First-principles data

NdTe2 (P4/nmm) / rMS-RPBEl / volume: 31 Å³/atom [observed: volume 29.30 Å³/atom (diffraction)]
Co4PtNi3 (R3m), (11-20) surface, 6.3 Å film / GGA-PBEsol / density of states within about 0.2 eV of the Fermi level: 1.263 states/eV per atom / spin polarisation near the Fermi level: -67.17 % / largest spin moment on one atom: 1.941 μB
LiYbS2 (R-3m, #166), Cl_S defect, 1 of 14 replaced / PET-OMat-S (machine-learned potential) / substitution energy: 0.1 eV
Hg8MgCdSe8Te2 (C2, #5) / r²SCAN / density: 7.158 g/cm³ / mean distance to the nearest neighbour: 2.678 Å / lattice constant a: 6.269 Å / lattice constant b: 31.03 Å / lattice constant c: 6.269 Å / β of the conventional cell: 90.10 °
Nb2W2Mo3 (C2/m), (001) surface, 7.0 Å film / HSE (remark: doubtful) / density of states within about 0.2 eV of the Fermi level: 0.675 states/eV per atom
Zn2In2S5 (R3m, #160) / HSE06+D3(BJ) / computed smallest direct gap: 0.895 eV [observed: band gap 2.65 eV (IIIa, 77 K, direct, E perpendicular to c, reflection)]
In3AlAs2Sb2 (P1, #1), neutral Sb_In defect (site 2 of 3), 32-atom cell, chemical potentials of the pure elements / PET-OMat-S (machine-learned potential) / formation energy: 1.3 eV
NaInGe2O6 pyroxene / B3LYP / computed widest gap near the Fermi level: 4.671 eV / computed gap between filled and empty levels: 4.671 eV
Ti3Ir2Ge3 (P-62m), Ga substituting for Ge, 1 in 9 / MS-PBEl / density of states within about 0.4 eV of the Fermi level: 0.598 states/eV per atom
MgLaIrGe2 (I-4m2, #119), (100) face, thickness t = 6.2 Å / GGA-PBEsol / work function: 3.7 eV
KIrS2, (11-20) thin film, ~11 Å thick, indexed on the ordered crystal's axes, outermost K replaced by Ag / optPBE-vdW / electron affinity: 4.7 eV
CsCdBiBr6 (P312), In substituting for Cd, 1 in 6 / r2SCAN+D4 / net spin moment of the cell: 1 μB / largest spin moment on one atom: 0.404 μB
SrGeF (R-3m, #166), (11-20) face, thickness t = 4.1 Å / WC / ionization potential: 3.0 eV
CdHg4S2Se3 (Imm2, #44), (100) face, thickness t = 4.3 Å / HISS / computed smallest direct gap: 2.265 eV
massicot (PbO), Re_Pb defect, 1 of 16 replaced / rVV10 (remark: doubtful: the moment doesn't fit the electron count, so bands are partly filled on this k-mesh) / net spin moment of the cell: 0.852 μB / largest spin moment on one atom: 0.057 μB
SrPdF6 (R-3m, #166), O_F defect, 1 of 24 replaced / r²SCAN / net spin moment of the cell: 1 μB / largest spin moment on one atom: 0.797 μB
Sr3Ag3Zn8 (C2/m) / HSE / density of states within about 0.4 eV of the Fermi level: 0.400 states/eV per atom
RuCuAl3 (I4mm, #107) / r²SCAN / volume: 14 Å³/atom
Ta13Cr3 (Amm2), neutral Cr vacancy (14-fold site), 32-atom cell / GGA-PBEsol / density of states within about 0.4 eV of the Fermi level: 1.168 states/eV per atom
Sc2Cu2Zn3 (C2/m), (100) surface, 12.5 Å film / HSE12s / density of states within about 0.2 eV of the Fermi level: 0.537 states/eV per atom
MgCuO2 (Cmme, #67), Ag_Cu defect, 1 of 8 replaced / r²SCAN / substitution energy: 1.5 eV
NbPd (P4/mmm, #123), (110) face, thickness t = 11.8 Å / GGA-PBEsol / work function: 4.3 eV
clinoenstatite-type MgGeO3, Mo_Ge defect, 1 of 8 replaced / HISS / computed gap between filled and empty levels: 3.214 eV / net spin moment of the cell: 2 μB
CoPt4 (I4/m, #87), (110) face, thickness t = 4.3 Å / GGA-PBEsol / surface energy: 2.6 J/m2